First-principles data

Calculations on Ti5NiN [Cmc21] with r²SCAN yield an average volume per atom of 14.2 Å³ per atom.

Calculations on tin molybdenum oxide (Sn2MoO4) [P1, No. 1] with r2SCAN+rVV10 yield an average volume per atom of 18.0 Å³ per atom.

With r2SCAN+rVV10, we obtain for vanadium oxide (V2O5) [C2/m, No. 12] an average volume per atom of 11.3 Å³ per atom. In the lab, V2O5 (Pmmn) shows a volume of 12.65 Å³/atom (diffraction).

Calculations on Cu6B12O25 [P1, No. 1] with r2SCAN+U yield an average volume per atom of 8.7 Å³ per atom.

Calculations on intermetallic Sc5CoSn3 [P6_3/mcm, No. 193] with r²SCAN yield an average volume per atom of 21.5 Å³ per atom.

Calculations on ScSiO3 [P4_12_12, No. 92] with r²SCAN yield an average volume per atom of 11.2 Å³ per atom.

With r²SCAN, we obtain for AlTi3N5 [P3m1] an average volume per atom of 10.7 Å³ per atom.

Calculations on VRu3Si2 [P4/nmm] with r²SCAN yield an average volume per atom of 12.7 Å³ per atom.

With r²SCAN, we obtain for intermetallic TaFeAl2 [Pmm2, No. 25] an average volume per atom of 14.3 Å³ per atom.

Calculations on intermetallic Ag2Zn [P-3m1, No. 164] (ISPIN = 1) with r²SCAN yield an average volume per atom of 16.3 Å³ per atom.

With r2SCAN+rVV10, we obtain for aluminum tin nitride (AlSnN) [Pmn2_1, No. 31] an average volume per atom of 15.7 Å³ per atom.

With r²SCAN, we obtain for RbSc3In3(NO2)F20 [P-1, No. 2] an average volume per atom of 15.3 Å³ per atom.

With r²SCAN, we obtain for calcium silver telluride (CaAgTe2) [P6_3/mmc, No. 194] an average volume per atom of 30.0 Å³ per atom.

Calculations on Cu5AlO3S [P1, No. 1] with r2SCAN+rVV10 yield an average volume per atom of 11.4 Å³ per atom.

Calculations on calcium mercury oxide (Ca6HgO8) [Fm-3m, No. 225] with r²SCAN yield an average volume per atom of 14.5 Å³ per atom.

With r2SCAN+U, we obtain for iridium vanadium oxide (IrVO3) [P4/nmm, No. 129] an average volume per atom of 13.0 Å³ per atom.

With r2SCAN+rVV10, we obtain for zinc iron aluminum telluride (ZnFeAl2Te6) [P2, No. 3] an average volume per atom of 28.8 Å³ per atom.

Calculations on barium zirconium oxide (BaZrO2) [Pma2, No. 28] with r²SCAN yield an average volume per atom of 19.4 Å³ per atom.

Calculations on Sn2Sb2O5 [Cmce] with r2SCAN+rVV10 yield an average volume per atom of 18.2 Å³ per atom.

Calculations on strontium iridium oxide (SrIr2O5) [Pm, No. 6] with r²SCAN yield an average volume per atom of 11.9 Å³ per atom.

Calculations on titanium oxide (TiO2) [P2_1/c, No. 14] with r²SCAN yield an average volume per atom of 10.3 Å³ per atom. In the lab, TiO2 (P42/mnm) shows a volume of 10.39 Å³/atom (300 K, diffraction).

With r2SCAN+rVV10, we obtain for silver mercury indium selenide (AgHg2InSe4) [I-42m, No. 121] an average volume per atom of 28.3 Å³ per atom.

Calculations on lanthanum palladium sulfide (La2PdS5) [Pc, No. 7] with r2SCAN+rVV10 yield an average volume per atom of 21.8 Å³ per atom.

With r²SCAN, we obtain for zirconium tungsten nitride (Zr2WN4) [P2_1/m, No. 11] an average volume per atom of 12.5 Å³ per atom.